First-principles data

When trigonal CsF6RbS (P3m1) is calculated with HSE06 (remark: without LO-TO splitting), the highest Γ-point phonon frequency is 678 cm-1.

We ran MACE-MPA-0 (machine-learned potential) on orthorhombic IrNb (Cmmm) (remark: without LO-TO splitting) and found that its highest Γ-point phonon frequency is 194 cm-1.

When orthorhombic CoFePd4Ta2 (Cmmm) is calculated with PET-OMat-S (machine-learned potential) (remark: without LO-TO splitting), the highest Γ-point phonon frequency is 237 cm-1.

We ran PBEsol on orthorhombic PdPtSi2Zr2 (Pmn2_1) (remark: without LO-TO splitting) and found that its highest Γ-point phonon frequency is 374 cm-1.

When trigonal CNNb2Ta2 (P3m1) is calculated with PET-MAD-S 1.6 (machine-learned potential) (remark: without LO-TO splitting), the highest Γ-point phonon frequency is 596 cm-1.

We ran HSE06 on tetragonal As4Be2SiSn (I-4) (+0.8% biaxial strain in the (110) plane) (remark: without LO-TO splitting) and found that its highest Γ-point phonon frequency is 548 cm-1.

When AcKSe2 (R-3m) is calculated with r2SCAN (remark: without LO-TO splitting), the highest Γ-point phonon frequency is 147 cm-1.

We ran LDA on rhombohedral F6TaTl (R-3m) (remark: without LO-TO splitting) and found that its highest Γ-point phonon frequency is 699 cm-1.

When tetragonal CrRuTaTi (P4mm) is calculated with MACE-MPA-0 (machine-learned potential) (remark: without LO-TO splitting), the highest Γ-point phonon frequency is 276 cm-1.

We ran r²SCAN+D4 on KO2Cl (Cmcm) (remark: without LO-TO splitting) and found that its highest Γ-point phonon frequency is 825 cm-1.

We ran PET-OMat-S+D3(BJ) (machine-learned potential) on monoclinic magnesium metagermanate (P2_1/m) (remark: without LO-TO splitting) and found that its highest Γ-point phonon frequency is 836 cm-1. Experimentally, MgGeO3 (R-3) has a highest zone-centre phonon of 719 cm⁻¹ (powder, 293 K, Raman spectroscopy).

We ran SevenNet-l3i5 (machine-learned potential) on monoclinic CN3Nb2Ti2 (Pm) (remark: without LO-TO splitting) and found that its highest Γ-point phonon frequency is 695 cm-1.

When orthorhombic Si3Sn (Fmm2) is calculated with PET-OMAD-S (machine-learned potential) (remark: without LO-TO splitting), the highest Γ-point phonon frequency is 459 cm-1.

When orthorhombic AlGa2Ir2Ti3Zn (Amm2) is calculated with PBEsol (remark: without LO-TO splitting), the highest Γ-point phonon frequency is 346 cm-1.

When tetragonal Cu3ScY2 (P4/mmm) is calculated with PBEsol (remark: without LO-TO splitting), the highest Γ-point phonon frequency is 219 cm-1.

We ran SevenNet-0 (machine-learned potential) on hexagonal GePdTi (P-62m) (+1.2% biaxial strain in the (0001) plane) (remark: without LO-TO splitting) and found that its highest Γ-point phonon frequency is 228 cm-1.